ZrSe2, sheet by HSE06 => calculated smallest direct gap 1.869 eV
orthorhombic NbMo (Cmmm, orthorhombic), strained +0.75% in shear between [010] and [100] by TPSS => near-Fermi-level density of states (DOS, window half-width ≈ 0.2 eV) 0.637 states/eV per atom, mean magnitude of the group velocity on the Fermi surface 7.482 10⁵ m/s
trigonal GaB2PAs2 (P3m1, trigonal) by PBEsol => single-crystal elastic constant C33 262.9 GPa, single-crystal elastic constant C44 59.06 GPa, Poisson's ratio (Voigt–Reuss–Hill average) 0.252, theoretical Vickers hardness (H_v, empirical model) 9.743 GPa, isotropic aggregate V_P 6.341 km s⁻¹, S-wave velocity of the polycrystalline material 3.653 km s⁻¹
rhombohedral LaGaAl2O6 (R3, rhombohedral) by PBE => K_0 173 GPa
TiTa6 (R-3), +1.5% biaxial strain in the (0001) plane by PBEsol => out-of-plane strain ε_⊥ for the (0001) orientation -1.610 %
calcite-type FeBO3, FM ordering by r²SCAN => volume per atom 9.0 Å^3/atom; vs measured: FeBO3 (R-3c): volume = 8.95 Å³/atom (diffraction)
antifluorite Na2Se (Fm-3m), +1% biaxial strain in the (110) plane by LDA => E_strained − E_unstrained 1.011 meV/atom, mean in-plane normal stress in the tension-positive convention 0.549 GPa
hexagonal CrWN2 (P-6m2, hexagonal), (0001) in-plane biaxial strain of -0.5% by PBEsol => total magnetic moment per atom 0.09 μB per atom
zinc-blende InN by PBE+D3(BJ)+SOC => volume per atom 16.1 Å^3/atom; vs measured: InN (P63mc): volume = 15.39 Å³/atom (diffraction)
tetragonal TiWO5 (I4mm, tetragonal) by PBEsol => formation energy per atom -2.44 eV/atom
hexagonal ScN (P63/mmc, hexagonal) by SevenNet-l3i5 (machine-learned potential) => lowest optical-branch frequency at the BZ center (negative for an imaginary mode) 241.6 1/cm
KSnAs (P63mc) by PBEsol => K_0 27 GPa
MgBrI (P3m1), +1.6% uniaxial strain along [11-20] by PBE+D3(BJ) => volume per atom 30.1 Å^3/atom
Ca2Bi2O5 (P21/c) by SCAN => calculated band gap 2.22 eV
zinc-blende Si0.5Ge0.5, +2% axial strain in the [111] direction by GW (G0W0 from PBE) => calculated smallest direct gap 2.156 eV
rhombohedral ordered PbGe0.5Sn0.5 (R3m, rhombohedral) by PBE => volume per atom 36.6 Å^3/atom